Calculated properties

| Crystal | Symmetry | System | Method | Remark | Theoretical VBM–CBM gap [eV] | experimental value |
|---|---|---|---|---|---|---|
| epsilon-indium monoselenide | - | -3% uniaxial strain along [0001], other dimensions held | M06-HF | - | 5.69 | unstrained InSe (P-6m2): band gap = 1.31 eV (4 K, near-band-edge photoluminescence peak) |
| K₂SeO₃ | P3̄m1, no. 164 | - | evGW0@PBEsol | - | 7.20 | - |
| HgTlBiSnBr₄ | Cm, no. 8 | - | DFT (PBEsol) | doubtful: it relaxed to a cell whose proportions differ from the given one's by over 8% | 0.69 | - |
| palladium tin germanide Pd₈SnGe | C2/m, no. 12 | - | LDA (VWN) | - | 0.00 | - |
| InGa3As2Sb2 | R3m | +3% biaxial strain in the (11-20) plane | r2SCAN meta-GGA | - | 0.00 | - |
| Lu₂O₂Te | P3̄m1, no. 164 | +1% biaxial strain in the (10-10) plane | DD-RSH-CAM+SOC | - | 0.91 | - |
| In₅Ga₂P₅As₂ | R3m, no. 160 | at 3 GPa | r2SCAN meta-GGA | - | 0.68 | - |
| V₆CN₂ | P312, no. 149 | on the lattice of Ta6CN2 | BEEF-vdW | - | 0.00 | - |
| Sr₂Pb intermetallic | Fm3̄m, no. 225 | - | HSE06 hybrid DFT | - | 0.76 | - |
| PbSnSSe | R3m, no. 160 | - | HSE06 hybrid DFT | - | 0.41 | - |
| niobium dioxide | C2/m, no. 12 | - | r2SCAN meta-GGA | - | 0.00 | NbO2 (I41/a): band gap = 0.88 eV |
| rubidium mercury selenide Rb₂HgSe₂ | I4/mmm, no. 139 | on the lattice of K2HgSe2 | DFT-LDA | - | 1.41 | - |